Compound	Space group	System	Method	Remark	ω_max(Γ) [cm^-1]	measured
trigonal Hf3C2	P-3m1, #164	at the lattice parameters of Sc3C2	PBEsol	without LO-TO splitting	555	-
hexagonal KGaO2	P6_3/mmc, #194	-	r2SCAN	without LO-TO splitting	604	-
Cd3Y6Al2In	Immm	-	r2SCAN	without LO-TO splitting	236	-
TiMo3S4Te4	P3m1	-0.5% uniaxial strain along [11-20]	r²SCAN+D3(BJ)	without LO-TO splitting	433	-
Ti2WZn	Fm-3m	-	PBEsol	without LO-TO splitting	250	-
tetragonal KNaLiVTe4	I-4, #82	-	r2SCAN	without LO-TO splitting	308	-
orthorhombic CaPb2F6	Immm, #71	-	r2SCAN	without LO-TO splitting	340	-
tetragonal Al3Sc2Au2Zn	P-4m2, #115	-	SevenNet-l3i5 (machine-learned potential)	without LO-TO splitting	264	-
tetragonal Ca4SbAs	P4/mmm, #123	-	HSE12	without LO-TO splitting	212	-
rhombohedral NbSn2S6	R-3, #148	-	r²SCAN+D3(BJ)	without LO-TO splitting	343	-
NbSnS2Se2	P-3m1	-	vdW-DF2	without LO-TO splitting	314	-
InSb	Cmcm	-	SevenNet-0 (machine-learned potential)	doubtful; without LO-TO splitting	128	InSb (F-43m): highest zone-centre phonon 184.8 cm⁻¹
tetragonal Rb2SeI4	I4/mmm, #139	at the lattice parameters of K2SeI4	PBEsol	without LO-TO splitting	155	-
TiAs2O6H2	P-3	on the lattice of TiAs2O6F2	SevenNet-0+D3(BJ) (machine-learned potential)	without LO-TO splitting	2114	-
Ru3CuSi2	P4/mmm	-	PET-MAD-S 1.6 (machine-learned potential)	without LO-TO splitting	372	-
trigonal GaAl3Sb4	P3m1, #156	-	r2SCAN	without LO-TO splitting	329	-
orthorhombic Ba2CuO3	Immm, #71	-	r2SCAN	without LO-TO splitting	465	-
tetragonal TiPtAl2	P4/mmm, #123	-	r2SCAN	without LO-TO splitting	392	-
Cu3Al	I4/mmm	on the lattice of Co3Al	HSE06	without LO-TO splitting	304	-
Sr2Ru4Ge2AsP	Amm2	+2% biaxial strain in the (100) plane, other dimensions held	PBEsol	without LO-TO splitting	375	-
triclinic Sr2WCO6	P-1, #2	-	MACE-MPA-0 (machine-learned potential)	without LO-TO splitting	670	-
rhombohedral NiB4	R-3m, #166	-	SG4	without LO-TO splitting	960	-
CS2	Pa-3	-	LDA	without LO-TO splitting	1537	CS2 (Cmce): highest zone-centre phonon 1530 cm⁻¹ (ATR infrared)
SnCdSe2	P63mc	-	rVV10	without LO-TO splitting	190	-